[r2SCAN+D4] α-tin (space group Fd-3m, #227): bulk modulus K = 44 GPa; vs expt.: bulk modulus = 43 GPa (diamond cubic (alpha))
[HSEsol] B1 sodium chloride: bulk modulus K = 27 GPa; vs expt.: bulk modulus = 24 GPa (NaCl structure, 298 K, adiabatic)
[rVV10] monoclinic LiAlSi2O6 (space group C2/c, #15): bulk modulus K = 137 GPa; vs expt.: bulk modulus = 123.5 GPa (spodumene, single crystal, 298 K, adiabatic)
[r2SCAN+rVV10] fluorite-type SrCl2 (space group Fm-3m): bulk modulus K = 40 GPa; vs expt.: bulk modulus = 37.88 GPa (fluorite, single crystal, 300 K, adiabatic, resonance)
[PET-MAD, Reuss's bound at 300 K, on a structure that the potential relaxed and DFT didn't] zinc-blende GaP (space group F-43m): bulk modulus K = 76 GPa; vs expt.: bulk modulus = 88.7 GPa (zincblende)
[PET-OMat, Reuss's bound at 300 K, on a structure that the potential relaxed and DFT didn't] rock-salt titanium carbide: bulk modulus K = 234 GPa; vs expt.: bulk modulus = 242 GPa (rock-salt)
[SCAN] cubic W (tungsten) (space group Im-3m, #229): bulk modulus K = 330 GPa; vs expt.: bulk modulus = 323.2 GPa (bcc)
[vdW-DF-cx] rhombohedral RbTi2(PO4)3 (space group R-3c, #167): bulk modulus K = 117 GPa; vs expt.: bulk modulus = 104 GPa (R-3c, single crystal, high-pressure single-crystal XRD)
[rev-vdW-DF2] 2H-molybdenum diselenide: bulk modulus K = 49 GPa; vs expt.: bulk modulus = 45.7 GPa
[r2SCAN+rVV10] AlTi4N3 MAX phase: bulk modulus K = 216 GPa; vs expt.: bulk modulus = 216 GPa (MAX phase)
[revPBE, Reuss's bound, as under hydrostatic pressure] CaB3O3(OH)5·4H2O (space group P21/c) (remark: it relaxed far from the starting structure): bulk modulus K = 13 GPa
[LDA] rock-salt yttrium antimonide: bulk modulus K = 70 GPa; vs expt.: bulk modulus = 66 GPa (NaCl type)
[PBE0, Reuss's bound, as under hydrostatic pressure] thenardite-type cadmium orthosilicate: bulk modulus K = 116 GPa; vs expt.: bulk modulus = 119.5 GPa (thenardite structure, high-pressure structure refinement)
[PBEsol, Reuss's bound at 300 K, on the crystal relaxed again in that] ilmenite (iron(II) titanate): bulk modulus K = 184 GPa; vs expt.: bulk modulus = 177 GPa (ilmenite, single crystal, isothermal, K' assumed 4, diamond anvil cell XRD)
[PBE0] rutile manganese(II) fluoride: bulk modulus K = 91 GPa; vs expt.: bulk modulus = 89 GPa (rutile, ultrasonic)
[r2SCAN0] orthorhombic Mn2SiO4 (manganese orthosilicate) (space group Pnma, #62): bulk modulus K = 136 GPa; vs expt.: bulk modulus = 128 GPa (298 K, isothermal)